First-principles data

[GGA-PBEsol] MgZn3S2Se2 (R3m), neutral vacant S site (next to 1 Mg and 3 Zn), 32 atoms/cell: calculated widest gap near the Fermi level = 1.161 eV, calculated gap between filled and empty levels = 1.161 eV
[HSE06 hybrid DFT] cubic GaN, Zr replacing Ga, sublattice concentration 1/16 (remark: doubtful: the k-mesh, or the interpolation on it, may be too coarse): calculated widest gap near the Fermi level = 2.931 eV; vs expt.: undoped GaN (zincblende, F-43m): band gap = 3.3 eV (0 K, direct)
[r2SCAN meta-GGA] scandium gallium aluminum nitride ScGa3Al2N6 (R3), O replacing N (site 2 of 4), sublattice concentration 1/24: calculated widest gap near the Fermi level = 2.855 eV, calculated gap between filled and empty levels = 0.000 eV
[HSE06 hybrid DFT] scandium indium aluminum nitride Sc2InAlN4 (Cmmm), Hf replacing Sc, sublattice concentration 1/8: calculated widest gap near the Fermi level = 1.805 eV, calculated gap between filled and empty levels = 0.000 eV
[r2SCAN meta-GGA] In4Al3P6As (R3m): calculated widest gap near the Fermi level = 1.493 eV, calculated gap between filled and empty levels = 1.493 eV
[HSE06 hybrid DFT] indium titanium gallium antimonide In3TiGa5Sb9 (Cc), large pair separation: calculated widest gap near the Fermi level = 1.069 eV, calculated gap between filled and empty levels = 1.069 eV, net spin moment of the cell = 2 μB, largest spin moment on one atom = 0.979 μB, interaction energy of the pair (negative for attraction) = 0.003 eV
[GW (G0W0@HSE06)] strontium zinc oxide Sr2ZnO3 (Immm), neutral vacant O site (next to 2 Zn), 30 atoms/cell (remark: doubtful): calculated widest gap near the Fermi level = 1.158 eV, calculated gap between filled and empty levels = 1.158 eV
[HSE06 hybrid DFT] HgZnTe2 (P2), Ag substituting for Hg (site 1 of 2), 1 in 6: calculated widest gap near the Fermi level = 1.005 eV, calculated gap between filled and empty levels = 0.000 eV
[r2SCAN50] ordered AlAs0.6Sb0.4 (Cm): calculated widest gap near the Fermi level = 3.268 eV, calculated gap between filled and empty levels = 3.268 eV
[HSE12] Sn3Si11 (I-4m2): calculated widest gap near the Fermi level = 0.720 eV, calculated gap between filled and empty levels = 0.720 eV
[GGA-PBEsol] Ti3SiO8 (Cm): calculated widest gap near the Fermi level = 2.722 eV, calculated gap between filled and empty levels = 2.722 eV
[HSE06 hybrid DFT] Pb2SeTe (Pmm2), neutral Te interstitial, 32-atom cell: calculated widest gap near the Fermi level = 0.737 eV, calculated gap between filled and empty levels = 0.737 eV; vs expt.: undoped PbSe0.5Te0.5 (alloy, Fm-3m): band gap = 0.3 eV (300 K, optical gap)
[HSE06 hybrid DFT] MgCd2Zn3Se6 (Cm), Ga substituting for Cd (site 2 of 2), 1 in 6 (remark: doubtful: the moment doesn't fit the electron count, so bands are partly filled on this k-mesh): calculated widest gap near the Fermi level = 1.518 eV, calculated gap between filled and empty levels = 0.000 eV, net spin moment of the cell = 0.750 μB, largest spin moment on one atom = 0.202 μB
[MS1] Sr2Bi2O5 (P21/c), Cd substituting for Bi, 1 in 8: calculated widest gap near the Fermi level = 2.275 eV, calculated gap between filled and empty levels = 0.000 eV
[HSE06 hybrid DFT] W4MoS7Se3 (Cm), neutral Mo-on-W antisite (site 2 of 4), 30 atoms/cell: calculated widest gap near the Fermi level = 1.589 eV, calculated gap between filled and empty levels = 1.589 eV
[r2SCAN+rVV10] barium zirconium oxide Ba4Zr3O10 (I4/mmm), Ca replacing Ba (9-fold site), sublattice concentration 1/8: calculated widest gap near the Fermi level = 3.745 eV, calculated gap between filled and empty levels = 3.745 eV
[HSE06 hybrid DFT] chalcopyrite ZnSnAs2, Ti replacing Sn, 10% Ti doping: calculated widest gap near the Fermi level = 1.087 eV, calculated gap between filled and empty levels = 1.087 eV; vs expt.: undoped ZnSnAs2 (I-42d): band gap = 0.73 eV
[HSE06 hybrid DFT] SnGe2Te3 (Cm), neutral vacant Te site (site 1 of 6), 36 atoms/cell: calculated widest gap near the Fermi level = 0.218 eV, calculated gap between filled and empty levels = 0.000 eV
[HSE06 hybrid DFT] TlSe-type In0.5Ga0.5Te (I4/mcm): calculated widest gap near the Fermi level = 0.235 eV, calculated gap between filled and empty levels = 0.235 eV
[PBEsol0] cesium chromium mercury bromide Cs2CrHg2Br4 (I4/mmm), Cd replacing Hg, sublattice concentration 1/8: calculated widest gap near the Fermi level = 2.185 eV, calculated gap between filled and empty levels = 2.185 eV, net spin moment of the cell = 16 μB, largest spin moment on one atom = 3.639 μB
[HSE06 hybrid DFT] cesium lithium manganese oxide Cs2LiMnO4 (Cmc2_1), Cl replacing O (site 2 of 3), sublattice concentration 1/16: calculated widest gap near the Fermi level = 3.474 eV, calculated gap between filled and empty levels = 3.474 eV, net spin moment of the cell = 9 μB, largest spin moment on one atom = 2.409 μB
[r2SCAN+D3(BJ)-ATM] V2Si2O7 (Fd-3m), Cl replacing O (next to 2 Si), sublattice concentration 1/28: calculated widest gap near the Fermi level = 0.616 eV, calculated gap between filled and empty levels = 0.000 eV
[HSE06 hybrid DFT] chalcopyrite CuBSe2 (I-42d): calculated widest gap near the Fermi level = 2.419 eV, calculated gap between filled and empty levels = 2.419 eV
[HSE06 hybrid DFT] ordered GaP0.5As0.5 (Pmc2_1): calculated widest gap near the Fermi level = 1.849 eV, calculated gap between filled and empty levels = 1.849 eV; vs expt.: GaP0.5As0.5 (alloy, F-43m): band gap = 2.0 eV (300 K)
[GGA-PBEsol] M'-type YTaO4, Gd replacing Ta, sublattice concentration 1/4: calculated widest gap near the Fermi level = 3.120 eV, calculated gap between filled and empty levels = 0.128 eV; vs expt.: YTaO4 (P2/c): optical gap = 5.1 eV (at an unstated temperature, from absorption and luminescence, on a powder)
[HSE06 hybrid DFT] W3MoSe5Te3 (P1), neutral vacant Se site (site 2 of 5), 24 atoms/cell: calculated widest gap near the Fermi level = 0.902 eV, calculated gap between filled and empty levels = 0.902 eV
[SCAN+rVV10] BeCdSi2As4 (I-4), Au replacing Cd, sublattice concentration 1/4: calculated widest gap near the Fermi level = 1.089 eV, calculated gap between filled and empty levels = 0.000 eV
[r2SCAN+D4+SOC] Zn5S3Te2 (Cm): calculated widest gap near the Fermi level = 0.369 eV, calculated gap between filled and empty levels = 0.369 eV
[HSE06 hybrid DFT] scandium zinc indium oxide ScZn3InO6 (R3m): calculated widest gap near the Fermi level = 3.042 eV, calculated gap between filled and empty levels = 3.042 eV
[TM] Cd4SSe2Te (Pma2), Bi replacing Cd (next to 1 S, 1 Se and 2 Te), sublattice concentration 1/16: calculated widest gap near the Fermi level = 0.961 eV, calculated gap between filled and empty levels = 0.000 eV
[GGA-PBEsol] W2Mo2S7Te (Pm): calculated widest gap near the Fermi level = 0.708 eV, calculated gap between filled and empty levels = 0.708 eV
[r2SCAN0] Ge7S2Te5 (Cm), Se replacing Te (site 3 of 5), sublattice concentration 1/15: calculated widest gap near the Fermi level = 1.159 eV, calculated gap between filled and empty levels = 1.159 eV